Computed values

Formula; Space group; Case; Functional; Remark; Highest optical phonon frequency at Γ [cm⁻¹]; expt.
Zn2AgS4; Fd-3m; -; SevenNet-0 (machine-learned potential); without LO-TO splitting; 330; -
TiInCl6; R-3; -; SevenNet-l3i5 (machine-learned potential); without LO-TO splitting; 248; -
Co3CuO; Pm-3m; -; DFT-r2SCAN; without LO-TO splitting; 586; -
Cu4AuRh; No. 47; -; PET-OMAD-S (machine-learned potential); without LO-TO splitting; 242; -
Pt5Ni4Ti; No. 123; -; PET-OMat-S (machine-learned potential); without LO-TO splitting; 273; -
CO2; No. 136; at 4 GPa; DFT (LDA); without LO-TO splitting; 2391; CO2 (alpha-CO2 (cubic), Pa-3): highest zone-centre phonon = 2344 cm⁻¹ (film, 65 K, infrared transmission spectroscopy)
Cd2MnO3; P-3m1; -; PET-OMat-S (machine-learned potential); without LO-TO splitting; 431; -
Zn3Cd4S2Se5; No. 160; -; PET-OMat-S (machine-learned potential); without LO-TO splitting; 237; -
Ba4SSe3; No. 166; -; DFT-PBEsol; without LO-TO splitting; 210; -
C26H10F4S4; P21/c; at 0.5 GPa; HSE06+D3(BJ); without LO-TO splitting; 3268; -
Ba2Ca2Zn2AsPBi2; No. 8; -; MACE-MPA-0+D3(BJ) (machine-learned potential); without LO-TO splitting; 235; -
TiCdTl2S4; No. 121; -; MACE-MPA-0 (machine-learned potential); without LO-TO splitting; 378; -
LaAsO3; R3m; -; r2SCAN+D3(BJ); "doubtful: it relaxed to a cell whose proportions differ from the given one's by over 8%; without LO-TO splitting"; 750; -
Pt4Pd5; No. 12; -; PET-OMAD-S (machine-learned potential); without LO-TO splitting; 216; -
Nb3Ru5Ni4; Pmmm; -; DFT-PBEsol; without LO-TO splitting; 248; -
Mg3BN3; P4/mmm; +1.5% biaxial strain in the (100) plane; DFT-PBEsol; without LO-TO splitting; 1719; -